Computed values

1. ThCu2 (P6/mmm): r²SCAN V/N 19.2 Å3/atom [measured: volume 19.02 Å³/atom (diffraction)]
2. Ag2CuIn (P3m1), under 5 GPa: PBE+SOC density of states within about 0.2 eV of the Fermi energy 0.268 states/eV per atom